DFT results

Within PBEsol, magnesium cadmium zinc oxide (MgCd3Zn4O8) (space group Pm, monoclinic) (+2.25% uniaxial strain along [001]) is found to have a volume of 13.5 Å3/atom. Within PBEsol, Sn2GeSi (space group P-4m2, tetragonal) (-1% biaxial strain in the (001) plane) is found to have a volume of 27.4 Å3/atom. Within PBE+U, hollandite KCr4O8 is found to have a volume of 11.4 Å3/atom. SnPtCo2O4 (space group C2/m) (-0.8% biaxial strain in the (001) plane) was studied in PBEsol, where its volume equals 10.7 Å3/atom. Within r2SCAN, natroxalate (NaCO2) is found to have a volume of 11.6 Å3/atom. In experiments on it, the volume is 11.71 Å³/atom (140 K, diffraction). Within r2SCAN, PdPtNi2Si4 (space group Pm) (+4.5% uniaxial strain along [010]) is found to have a volume of 13.7 Å3/atom. Within MACE-MPA-0 (machine-learned potential), SiGe (space group P-6m2, hexagonal) is found to have a volume of 21.8 Å3/atom. Within PET-OMAD-S (machine-learned potential), zinc telluride is found to have a volume of 28.0 Å3/atom. Experimentally, it has a volume of 28.22 Å³/atom (diffraction). Within r2SCAN, actinium dihydride (space group Fm-3m, cubic) is found to have a volume of 17.3 Å3/atom. α-elemental tin (-1.6% uniaxial strain along [001]) was studied in PBE+D3(BJ), where its volume equals 35.8 Å3/atom. Measurements on unstrained Sn (Fd-3m) find a volume of 34.19 Å³/atom (diffraction). Within PBE+D3(BJ), HfZrSe3S3 (space group Pm, monoclinic) is found to have a volume of 21.5 Å3/atom. LiSbO2 (space group P3m1) (at 4 GPa) was studied in PBE+D3(BJ), where its volume equals 13.9 Å3/atom. Al2PAs (space group R3m) (-1.5% biaxial strain in the (0001) plane) was studied in GFN1-xTB (tight binding), where its volume equals 21.0 Å3/atom. copper gallium aluminum oxide (Cu2GaAlO4) (space group C2/m, monoclinic) was studied in SevenNet-l3i5 (machine-learned potential), where its volume equals 10.8 Å3/atom. Within LDA, HfVO4 (space group Pmc21) (+0.5% uniaxial strain along [001]) is found to have a volume of 16.8 Å3/atom. vanadium platinum sulfide (VPtS4) (space group P2/m, monoclinic) was studied in PBE+D3(BJ), where its volume equals 17.4 Å3/atom.